Computed values

We ran r2SCAN+rVV10 on KHg(CN)2I in Cmcm (remark: without LO-TO splitting) and found that its highest zone-center phonon is 2240 cm-1. We ran r2SCAN meta-GGA on Na2TeO4 in #74 (remark: without LO-TO splitting) and found that its highest zone-center phonon is 780 cm-1. When KBH4 in F-43m is calculated with r2SCAN meta-GGA (remark: without LO-TO splitting), the highest zone-center phonon is 2375 cm-1. Experimentally, KBH4 (rock salt type, face-centred cubic, Fm-3m) has a highest zone-centre phonon of 2305 cm⁻¹ (powder, Raman spectroscopy). When CsSmHf2O6 in #26 is calculated with r2SCAN meta-GGA (remark: without LO-TO splitting), the highest zone-center phonon is 801 cm-1. We ran r2SCAN meta-GGA on LiBe3AlS5 in Pna21 (remark: without LO-TO splitting) and found that its highest zone-center phonon is 616 cm-1. When Zn2P2S6 in #12 is calculated with r2SCAN+rVV10 (remark: without LO-TO splitting), the highest zone-center phonon is 568 cm-1. When it is measured, the highest zone-centre phonon is 580.4 cm⁻¹ (monoclinic layered, 10 K, Raman spectroscopy). When LiICl4 in #2 is calculated with r2SCAN+D4 (remark: without LO-TO splitting), the highest zone-center phonon is 285 cm-1. We ran r2SCAN meta-GGA on Ba2Bi2O2S3 in #12 (remark: without LO-TO splitting) and found that its highest zone-center phonon is 568 cm-1. We ran r2SCAN meta-GGA on MgBe2F6 in #5 (remark: without LO-TO splitting) and found that its highest zone-center phonon is 868 cm-1. We ran r2SCAN meta-GGA on Li3TlF6 in #146 (remark: without LO-TO splitting) and found that its highest zone-center phonon is 459 cm-1. We ran HSE06 hybrid DFT on TlCaF3 in #148 (remark: without LO-TO splitting) and found that its highest zone-center phonon is 356 cm-1. When CsZnSb(SO4)3 in #173 is calculated with r2SCAN meta-GGA (remark: without LO-TO splitting), the highest zone-center phonon is 1266 cm-1.